[SevenNet-l3i5+D3(BJ) (machine-learned potential)] GaAlCu2O4 (P-3m1, #164): V/N = 11 Å^3/atom
[PBEsol] LiScS2 (R-3m), -3% biaxial strain in the (0001) plane: calculated energy gap = 1.0 eV
[PBEsol] PbSi5 (P3m1, #156), [0001] axis strained by +2.4%, remaining dimensions unchanged: average nearest-neighbour interatomic distance = 2.419 Å, shortest bond length from Si to its first coordination sphere = 2.363 Å, longest Si–neighbour distance in the first coordination sphere = 2.699 Å
[PBE] Mn4Sc4Si7 (Fmmm, #69): magnetization M = 0.1 μ_B/atom
[PBEsol] Ga2InN3 (P3m1, #156), [1-100] axis strained by +2.4%, remaining dimensions unchanged: direction-averaged hole mass m_h (harmonic mean) = 0.164 m_0, energy relative to the unstrained structure = 6.204 meV/atom, uniaxial stress (tension positive) = 6.543 GPa
[PET-OMAD-S (machine-learned potential)] MoZrC2 (P4/mmm, #123), uniaxially strained by +0.75% along [001]: energy relative to the unstrained structure = 1.096 meV/atom, uniaxial stress (tension positive) = 3.949 GPa
[PBE+D3(BJ)] Sb4S3Se3 (Pmc2_1, #26), uniaxially strained by +2.4% along [001]: direction-averaged hole mass m_h (harmonic mean) = 0.614 m_0, energy relative to the unstrained structure = 1.421 meV/atom, uniaxial stress (tension positive) = 0.768 GPa
[LDA] AlGa2InO6 (R3, #146), uniaxially strained by -2.25% along [1-100]: calculated energy gap = 2.9 eV
[PBEsol] InScN2 (Cm, #8), [100] axis strained by -3.6%, remaining dimensions unchanged (remark: doubtful): energy relative to the unstrained structure = 18.19 meV/atom
[PBE] AgYGe (P-62m, #189), uniaxially strained by -1% along [11-20] (remark: doubtful: the k-mesh, or the interpolation on it, may be too coarse): average DOS within approximately ±0.2 eV of the Fermi level = 0.139 states/eV per atom
[PBE+U] CaEuGe (Pnma, #62): unit-cell parameter a = 8.045 Å, unit-cell edge length b = 4.941 Å, lattice parameter c = 9.143 Å
[PBE] Ca5CdO6 (Cm): direction-averaged hole mass m_h (harmonic mean) = 2.097 m_0
[PBEsol] Hf3Si3N8 (C2, #5): ⟨d⟩ from the Hf site to its 4 NNs = 2.081 Å
[PBE] Nb2Se5 (I4/mmm, #139), at 4 GPa: (V − V_0)/V_0 = -11.32 %
[r2SCAN] SnGeSi4 (P3m1, #156): lowest zone-center optical phonon frequency (negative if imaginary) = 63.36 cm^-1
[revPBE] NbTa2 (P-3m1): V/N = 18 Å^3/atom
[PBE] VCo2Si6 (P-3m1, #164): V/N = 14 Å^3/atom
[LDA] Cd6SeSTe4 (P3, #143): effective mass of electrons = 0.05 m_0
[PBE] tungsten phosphide (WP) (P6_3mc, #186): theoretical density = 10.87 g cm⁻³, average nearest-neighbour interatomic distance = 2.401 Å, unit-cell parameter a = 3.047 Å, lattice parameter c = 8.163 Å, ⟨d⟩ from the P site to its 4 NNs = 2.413 Å [measured: WP (MnP type, Pnma): density 12.06 g/cm³ (direct density measurement)]
[PET-OMAD-S (machine-learned potential)] Sn3C2Ge (P3m1, #156): V/N = 20 Å^3/atom
[LDA] SnMg4GeSi2O12 (P1, #1): effective mass of electrons = 0.47 m_0
[PBE+D3(BJ)] MoWS2Se2 (R3m, #160): unit-cell parameter a = 3.218 Å, lattice parameter c = 37.14 Å, theoretical density = 7.505 g cm⁻³, average nearest-neighbour interatomic distance = 2.448 Å, shortest bond length from Se to its first coordination sphere = 2.524 Å, longest Se–neighbour distance in the first coordination sphere = 2.531 Å
[HSE06@PBE] Al5InSb6 (P31m, #157): calculated energy gap = 1.3 eV
[LDA] Sn2Cu3Ag3 (Amm2, #38), under biaxial strain of +1.6% in the (001) plane, other dimensions fixed: calculated energy gap = 0.0 eV
[PBEsol] Co4N (Pm-3m): theoretical density = 8.393 g cm⁻³, average nearest-neighbour interatomic distance = 1.987 Å, unit-cell parameter a = 3.669 Å, mean first-shell distance ⟨R⟩ for the Co site = 2.341 Å [measured: a = 3.738 Å]
[LDA] HgZnSeTe (R3m): arithmetic mean of the Voigt and Reuss shear moduli = 17.95 GPa, Young's modulus E in the Hill approximation = 48.39 GPa, elastic tensor component C11 = 76.52 GPa, elastic tensor component C12 = 38.20 GPa, elastic tensor component C13 = 38.69 GPa, elastic tensor component C33 = 96.72 GPa
[PET-OMat-S (machine-learned potential)] GaMo2C MAX phase (P6_3/mmc, #194), [1-100] axis strained by -2.4%, remaining dimensions unchanged: energy relative to the unstrained structure = 6.993 meV/atom, uniaxial stress (tension positive) = -7.231 GPa
[r2SCAN] AlAuCu2 (Fm-3m, #225), at 7.5 GPa (remark: without LO-TO splitting): ω_max(Γ) = 265 cm^-1
[vdW-DF-cx] AgCsF3 (I4/mcm, #140): V/N = 17 Å^3/atom [measured: volume 17.94 Å³/atom (diffraction)]
[MS2] BaCsI3 (Pnma, #62), uniaxially strained by -1.5% along [001]: calculated minimum direct band gap = 4.153 eV
[rev-vdW-DF2] Sc4Se3Te3 (P2/m, #10): direction-averaged hole mass m_h (harmonic mean) = 0.290 m_0
[PBE] PdCo3GeSi3 (Pm): E_form = -0.4 eV atom⁻¹